First-principles data

formula & space group & case & measured & theory & remark & result \\
\hline
CsRbAu$_{2}$Br$_{2}$F$_{4}$ & Cm & - & - & DFT-PBEsol & - & ρ 5.144 g/cm^3; mean nearest-neighbour (NN) spacing 2.283 Å; unit cell dimension b 6.559 Å; lattice parameter c 8.879 Å; lattice angle β of the conventional cell 111.5 degrees; mean distance between the Br site and its first-shell neighbors 2.383 Å \\
HfTi$_{2}$V$_{6}$Mn$_{3}$ & Immm & ε$_{biax}$ = -3.6% in the (001) plane & - & HISS & - & density of electronic states g(E) within roughly 0.4 eV on either side of the Fermi level 0.578 states/eV per atom; E(ε) − E(0) 49.62 meV/atom; mean biaxial stress (tension positive) -16.89 GPa \\
BaSrAsBr & R3m & - & - & vdW-DF & - & lowest Γ-point phonon frequency excluding acoustic modes (imaginary reported as negative) 54.14 cm⁻¹ \\
1T-PtS2 & P-3m1 & +3.38% shear strain between [1-100] and [0001] & PtS2 (P-3m1): highest zone-centre phonon 343 cm⁻¹ (film, Raman) & rev-vdW-DF2 & without LO-TO splitting & ω$_{max}$(Γ) 334 cm⁻¹ \\
CdHg4S4Se & R3m & - & - & TPSSh & - & calculated E$_{g}$ 0.32 eV \\
AuCu6Ge & P-6m2 & - & - & DFT-PBEsol & - & density of electronic states g(E) within roughly 0.2 eV on either side of the Fermi level 0.338 states/eV per atom; modulus of rigidity (Hill average) 48.72 GPa; E$_{Hill}$ 132.6 GPa; C$_{11}$ 232.3 GPa; C$_{12}$ 137.2 GPa; C$_{13}$ 111.5 GPa \\
Ti$_{2}$Ru & P$\bar{3}$m1 & - & - & DFT-r2SCAN & - & lowest Γ-point phonon frequency excluding acoustic modes (imaginary reported as negative) 168.1 cm⁻¹ \\
Ba$_{2}$Sn$_{3}$PbO$_{6}$ & P1 & - & - & DFT-r2SCAN & - & cell volume per atom 21.2 Å3/atom \\
K$_{2}$ScF$_{5}$ & P4/mmm & - & - & DFT-PBEsol & without LO-TO splitting & ω$_{max}$(Γ) 544 cm⁻¹ \\
WNi2Au & P4/mmm & on the lattice of WNi2Cu & - & r2SCAN+rVV10 & - & ab-plane ρ × λ 7.236 10⁻¹⁶ Ω m²; ρλ product along [001] 10.53 10⁻¹⁶ Ω m² \\
ScTaO$_{4}$ & I$\bar{4}$m2 & - & - & DFT-r2SCAN & - & effective mass of electrons 0.51 m0 \\
Hf2GaBi3 & P-4m2 & - & - & MS1 & - & density of electronic states g(E) within roughly 0.2 eV on either side of the Fermi level 0.451 states/eV per atom \\
Sn$_{2}$PbSiO$_{8}$ & Cmmm & - & - & DFT-r2SCAN & - & effective mass of electrons 0.20 m0 \\
Ti$_{3}$NiPd$_{2}$Ge$_{3}$ & Amm2 & uniaxial strain ε = +1.5% along [100] & - & r2SCAN+SOC & - & density of electronic states g(E) within roughly 0.2 eV on either side of the Fermi level 0.510 states/eV per atom; E(ε) − E(0) 1.505 meV/atom; tension-positive uniaxial stress 2.181 GPa \\
Ta$_{2}$GaC & R$\bar{3}$m & - & - & DFT-PBEsol & without LO-TO splitting & ω$_{max}$(Γ) 700 cm⁻¹ \\
Ti$_{4}$ZrCu & P4/mmm & - & - & DFT-r2SCAN & - & heat of formation -0.02 eV per atom \\
Na3AgTe & P63/m & - & - & DFT-HSE06 & - & lowest Γ-point phonon frequency excluding acoustic modes (imaginary reported as negative) -32.45 cm⁻¹ \\
LaInO$_{3}$ & P6$_{3}$/mmc & external pressure of 16 GPa & - & DFT-r2SCAN & - & lattice parameter along the a axis 3.729 Å; lattice parameter c 11.89 Å; ρ 6.998 g/cm^3; mean nearest-neighbour (NN) spacing 2.113 Å; shortest In–neighbor distance in the first coordination shell 2.020 Å; maximum distance from In to its first-shell neighbors 2.153 Å \\
CoNi$_{3}$Pd$_{2}$ & P2/m & - & - & PBEsol+DMFT & - & maximum PM-phase persistent d-shell moment 1.642 Bohr magnetons; highest instantaneous on-site magnetic moment of the d electrons 1.901 Bohr magnetons; mass enhancement factor 3.554 \\
HfBe2 & P6/mmm & - & - & DFT-r2SCAN & - & density of electronic states g(E) within roughly 0.2 eV on either side of the Fermi level 0.488 states/eV per atom; average Fermi velocity 5.565 10⁵ m/s; ħω_p (directional average) 5.542 eV; ω$_{p}$ (basal plane) 5.062 eV; Drude plasma frequency for light polarized along c 6.395 eV; mean ρ$_{0}$ × λ over crystal directions 9.035 10⁻¹⁶ Ω m² \\
Zn2AlNO2 & Cmc21 & - & - & MS1 & - & calculated lowest direct bandgap 2.181 eV \\
Cu$_{2}$ZnSiSe$_{2}$Te$_{2}$ & Fmm2 & uniaxial strain ε = +1% along [001] & - & LDA+U & - & E(ε) − E(0) 0.353 meV/atom; tension-positive uniaxial stress 0.519 GPa \\
Mg$_{5}$S$_{4}$Te & I$\bar{4}$m2 & - & - & DFT-r2SCAN & - & m$_{h}$* (harmonic average over directions) 0.632 m0 \\
Ba$_{2}$In$_{2}$O$_{5}$ & P2$_{1}$/c & lattice parameters set to Ba$_{2}$Bi$_{2}$O$_{5}$ values & Ba2In2O5 (Ima2): optical gap 2.94 eV (at an unstated temperature, by diffuse reflectance spectroscopy, on a polycrystal) & DSH & - & calculated E$_{g}$ 3.58 eV \\
In$_{3}$Al$_{2}$P$_{3}$As$_{2}$ & R3m & external pressure of 3 GPa & - & PBE0 & - & calculated lowest direct bandgap 2.331 eV \\
NbMo$_{4}$ & P$\bar{1}$ & - & - & DFT-PBEsol & - & calculated E$_{g}$ 0.00 eV \\
Pb3Zr2SnO9 & P3m1 & - & - & DFT-PBEsol & - & heat of formation -2.18 eV per atom \\
Ga$_{6}$P$_{2}$As$_{3}$Sb & Pmm2 & - & - & DFT-PBEsol & - & calculated E$_{g}$ 0.24 eV \\
ZrSnPtS$_{6}$ & Cm & - & - & HSE06+D3(BJ) & - & calculated lowest direct bandgap 1.931 eV \\
BaMg$_{2}$O$_{3}$ & Immm & external pressure of 12 GPa & - & DFT-PBEsol & - & static dielectric constant 13.1 \\
PbTi$_{2}$O$_{5}$ & C2 & lattice parameters set to BaTi$_{2}$O$_{5}$ values & - & DFT-HSE06 & without LO-TO splitting & ω$_{max}$(Γ) 829 cm⁻¹ \\
TaCo$_{2}$As$_{2}$ & P$\bar{3}$m1 & lattice parameters set to TaCo$_{2}$P$_{2}$ values & - & DFT-HSE06 & without LO-TO splitting & ω$_{max}$(Γ) 406 cm⁻¹ \\